First-principles data

With r2SCAN, we obtain for ScCoAl [Cmcm] a formation enthalpy of -0.45 eV/atom. With HSE06, we obtain for Mg6FeO8 [Fm-3m] a computed Eg (direct) of 1.55 eV. Calculations on Y7ZrSi8O28 [P1, no. 1] with r2SCAN yield a shear modulus of 64 GPa and an elastic modulus of 169 GPa. Calculations on CaAu2In [Fm-3m] with r2SCAN+rVV10 (remark: with spin-orbit coupling) yield an energy relative to competing phases of 47 meV per atom. With r2SCAN, we obtain for the Ca7Mg4NiO12 (11-20) surface [P3m1, no. 156] a surface formation energy of 1.14 J m-2. Calculations on Y3ReC3 [Cmcm, no. 63] with r2SCAN yield an elongation of the Wulff shape of 1.28, a flatness of the Wulff construction of 1.045, a dominant facet family's share of the equilibrium crystal shape (ECS) area of 30 %, an average surface energy of the equilibrium crystal shape of 1.46 J m-2, a formation energy ΔEf for a 5 nm crystallite of -0.325 eV/atom and a degree of sphericity of the equilibrium crystal habit of 0.88. With r2SCAN, we obtain for NaCdGeAs2 [P-1, no. 2] a density ρ of 4.83 g/cc, an energy relative to competing phases of 24 meV per atom and a cohesive energy of 2.66 eV/atom. With r2SCAN, we obtain for the TaNb4Sb4 (120) surface [I4/m, no. 87] a work function of 4.65 eV. With r2SCAN, we obtain for the (130) surface of Lu15AlO16Se8 [Cm] a surface formation energy of 0.86 J m-2. With r2SCAN+rVV10, we obtain for B at an interstitial site (B_i) in AgCu2SbTe4 [I-42m, no. 121] an Eb of one added B atom of -1.90 eV, a volume occupied by a single inserted B atom of 6.0 Å3 and a change in total magnetization of the cell upon insertion of one B atom of 0.00 Bohr magnetons. Calculations on the (01-12) surface of Cs6OCl4 [R-3c] with r2SCAN+rVV10 yield a surface formation energy of 0.28 J m-2. With the study of doping limits (r2SCAN, against HSE06's band edges), we obtain for Rb2CO3 [P21/c, no. 14] an n-type doping limit below the CBM of 0.51 eV. Calculations on CdBeS2 [Pna21, no. 33] with r2SCAN yield a density ρ of 4.03 g/cc, an energy relative to competing phases of 31 meV per atom and a cohesive energy of 3.68 eV/atom. Calculations on ZrMoN [P4/nmm] with r2SCAN yield a density ρ of 8.27 g/cc, an energy relative to competing phases of 25 meV per atom, a cohesive energy of 6.64 eV/atom and an electronic density of states at the Fermi level N(EF) of 0.39 per eV per atom. Calculations on Sc4BSe3 [Cmmm, no. 65] with r2SCAN yield a shear modulus of 63 GPa and an elastic modulus of 153 GPa. Calculations on the BaMgO2 (10-10) surface [P3121, no. 152] with r2SCAN yield a VBM depth below vacuum of 3.29 eV. Calculations on Y2GeAs [Cmcm, no. 63] with r2SCAN yield a magnetic moment of 0.00 μB per atom. Calculations on the InTi3N2 (10-10) surface [P63/mmc, no. 194] with r2SCAN yield a r2SCAN-calculated hydrogen adsorption energy ΔE_H of -0.53 eV, an OH adsorption energy (r2SCAN) of -1.679 eV and an E_ads(H) − E_ads(OH) (r²SCAN) of 1.15 eV. With r2SCAN+rVV10, we obtain for Nd2InTe [R-3m] a shear modulus of 26 GPa and an elastic modulus of 67 GPa. With r2SCAN+rVV10, we obtain for Cs2SnAs2Se9 [P21, no. 4] a density ρ of 4.77 g/cc, an energy relative to competing phases of 0 meV per atom and a cohesive energy of 3.08 eV/atom. When Cs2SnAs2Se9 (monoclinic) is measured, the density is 4.761 g/cm³ (calculated from X-ray cell). Calculations on CaMn2Ge2 [I4/mmm, no. 139] with r2SCAN yield a magnetic moment of 0.00 μB per atom. Calculations on the (1-11) surface of Ca4Ti4O11 [P1] with r2SCAN yield a surface formation energy of 1.12 J m-2. With RPBE, we obtain for the anti-CdI2-type Ta2C (01-11) surface a RPBE adsorption energy of H of -1.24 eV, an energy of adsorption of OH (GGA-RPBE) of -1.705 eV and a H adsorption energy minus OH adsorption energy (RPBE) of 0.47 eV. With r2SCAN, we obtain for dilute-limit Si incorporation in rock salt TaC a solution energy of Si on the C site of 3.65 eV, an enthalpy of solution of Si substituting for C at the solubility limit of 3.89 eV and a Si_C defect relaxation volume ΔV_rel of 11.0 Å3. With r2SCAN, we obtain for GaTi7N8 [Fm-3m, no. 225] a magnetic moment of 0.00 μB per atom. With r2SCAN, we obtain for Zr2PSe2 [R-3m, no. 166] a K0 of 38 GPa. With a hybrid's calculation of manganese's light (HSE06 ΔSCF on r2SCAN+U's structure, scaled to measurement), we obtain for SrMgF4 [Cmc21, no. 36] an Eem(Mn²⁺) of 1.999 eV. With r2SCAN, we obtain for the NbSi (111) surface [Cmcm, no. 63] a r2SCAN-calculated hydrogen adsorption energy ΔE_H of 0.00 eV, a r2SCAN-calculated nitrogen adsorption energy ΔE_N of -0.78 eV and a hydrogen adsorption energy minus nitrogen adsorption energy with the r2SCAN meta-GGA functional of 0.786 eV. Calculations on VO2 [C2, no. 5] with HSE06 yield a V/N of 11.4 Å^3/atom. In experiments on VO2 (P21/c), the volume is 9.84 Å³/atom (diffraction). Calculations on Gd2LuNi9 [R3m, no. 160] with r2SCAN yield a formation enthalpy of -0.35 eV/atom. Calculations on the (211) surface of FeB-type HfB [Pnma] with r2SCAN yield a work function of 3.58 eV. With r2SCAN, we obtain for Na3Pd [Fm-3m, no. 225] a formation enthalpy of 0.02 eV/atom.